TiCu₄Al (P3m1, #156) / r2SCAN meta-GGA / bulk modulus B_0 149 GPa
Mg5Si2O8F2 (P21/c) / r2SCAN meta-GGA / atomic volume 10.4 Å^3/atom; vs experiment: volume 10.29 Å³/atom (296 K, diffraction)
BiCu3O6 (Cmmm) / r2SCAN meta-GGA / formation energy -0.72 eV atom⁻¹
YIn₂Sn (111) (P4/mmm, #123) / r2SCAN+rVV10 / surface energy 0.73 J/m^2
PbVO3 (P4mm) / r2SCAN+U / magnetic moment 0.00 Bohr magnetons per atom
NiAs-type IrSb / r2SCAN meta-GGA / bulk modulus B_0 178 GPa
Mg₃FeO₄ (C2/m, #12) / r2SCAN+U / density 4.19 g/cm3 / E_hull (compound itself excluded from the hull) 12 meV/atom
AgCuZnGeTe₄ (110) (I-4, #82) / r2SCAN meta-GGA / surface energy 0.37 J/m^2
SrCu₂O₃ (Cmmm, #65) / r2SCAN meta-GGA / formation energy -1.54 eV atom⁻¹
Sr₂AsI (R-3m, #166) / r2SCAN+rVV10 / shear modulus μ 20 GPa / Young's modulus (Y) 49 GPa
ScNi₂ (Fd-3m, #227) / r2SCAN meta-GGA / density 6.71 g/cm3 / E_hull (compound itself excluded from the hull) -65 meV/atom / cohesive energy 4.93 eV atom⁻¹ / D(E_F) 0.63 per eV per atom
Ni2HfSb (P63/mmc) / a learned potential, quasi-harmonic to first order, on a structure that the potential relaxed and DFT didn't / thermal expansion coefficient along the c axis at room temperature from a machine-learned potential 14.3 ppm/K
CaV4O9 (P4/n) / r2SCAN+DMFT at 600 K / magnetic-ion PDOS normalized to the total DOS at the poorer DMFT gap edge (0 when the gap is absent or determined by a wide band) 85 %
MgCrF₆ (R-3, #148) / r2SCANh / formation energy -3.20 eV atom⁻¹
NiPt₈ (110) (I4/mmm, #139) / r2SCAN meta-GGA / work function Φ 5.62 eV
LiCuTe (110) (F-43m, #216) / r2SCAN meta-GGA / surface energy 0.54 J/m^2
Ta₂Be (312) (I4/mcm, #140) / r2SCAN meta-GGA / surface energy 3.05 J/m^2
BaCa₂P₂ (P-3m1, #164) / HSE06 hybrid DFT / calculated VBM–CBM gap 2.16 eV
Ba₂Zn(PO₄)₂ (C2/m, #12) / AFQMC on the volume (with the RPA's size correction) / bulk modulus K calculated with AFQMC 67 GPa / volume from auxiliary-field quantum Monte Carlo 16.04 Å^3/atom / relative AFQMC correction to the equilibrium volume -0.9 %
Pb₂O₃ (P2₁/c, #14) / r2SCAN meta-GGA / calculated smallest direct gap 1.53 eV
YV2Ga4 (I4/mmm) / r2SCAN meta-GGA / bulk modulus B_0 101 GPa
BaICl (Pnma) / r2SCAN+rVV10 / atomic volume 39.7 Å^3/atom
Zr4Zn2O (C2/m) / r2SCAN meta-GGA / calculated VBM–CBM gap 0.00 eV
Li₈MnO₆ (R-3, #148), transition: Néel / HSE06 fit to orders / Curie-Weiss temperature from HSE06 energy mapping 0.0 K
Ca₂SbH (P4/nmm, #129) / r2SCAN meta-GGA / atomic volume 22.8 Å^3/atom
Ta₄Fe₃ (P6/mmm, #191) / r2SCAN meta-GGA / shear modulus μ 106 GPa / Young's modulus (Y) 270 GPa
ordered ZnSe₀.₂S₀.₈ (I-4m2, #119) / HSE06 hybrid DFT / calculated smallest direct gap 2.96 eV / density 4.31 g/cm3 / E_hull (compound itself excluded from the hull) 6 meV/atom
CuGeAsSe (R3m), (0001) surface / r2SCAN meta-GGA / surface energy 0.37 J/m^2
ZnGeAsP (I212121), (101) surface / r2SCAN meta-GGA / surface energy 0.83 J/m^2
Hf4Al4C7 (P-3m1) / r2SCAN meta-GGA / shear modulus μ 157.8 GPa / Young's modulus (Y) 379 GPa
cubic CsClO₄ / r2SCAN meta-GGA / bulk modulus B_0 14 GPa; vs experiment: CsClO4 (Pnma): bulk modulus 15 GPa
Y4NiGe8 (Pmm2) / r2SCAN meta-GGA / density 6.28 g/cm3 / E_hull (compound itself excluded from the hull) 16 meV/atom / cohesive energy 4.71 eV atom⁻¹ / D(E_F) 0.31 per eV per atom